We ran HSE06 on HfSiC2 (P3m1, #156) and found that its calculated smallest direct gap is 2.111 eV.
When ordered Ge0.25Si0.75 (R3m, #160) is calculated with LDA, the calculated smallest direct gap is 1.030 eV.
We ran WC on ordered Cd0.25Zn0.75S (Cm, #8) (same cell size and shape as CdZn3Se4) and found that its calculated smallest direct gap is 1.301 eV. When Cd0.25Zn0.75S (alloy, P63mc) is measured, the band gap is 3.2 eV (film, optical absorption).
We ran LDA on rock salt NaBr (Fm-3m, #225) ((110) biaxial strain, ε_∥ = -1.5%, ε_⊥ = 0) and found that its calculated smallest direct gap is 3.901 eV. In the lab, unstrained NaBr (Fm-3m) shows a band gap of 7.4 eV.
When wurtzite AlN (P63mc) (-0.5% biaxial strain in the (10-10) plane) is calculated with HSE06+D3(BJ), the calculated smallest direct gap is 5.583 eV. Measurements on unstrained AlN (2H, P63mc) find a band gap of 6.2 eV (300 K).
We ran WC on CsCl (Fm-3m) (on the lattice of RbCl) and found that its calculated smallest direct gap is 4.961 eV. Experimentally, unstrained CsCl (Pm-3m) has a band gap of 8.3 eV.
We ran GW (G0W0 from PBE) on ordered Mg0.5Zn0.5O (P4/mmm, #123) (ε_biax = +2.4% in the (110) plane) and found that its calculated smallest direct gap is 4.222 eV. When Mg0.5Zn0.5O (alloy, P63mc) is measured, the band gap is 4.5 eV (film).
We ran GW (G0W0 from PBE) on B1 CaS ((001) biaxial strain, ε_∥ = +1.5%, ε_⊥ = 0) and found that its calculated smallest direct gap is 5.013 eV. Measurements on unstrained CaS (NaCl structure, Fm-3m) find a smallest direct gap of 5.34 eV (2 K, at X).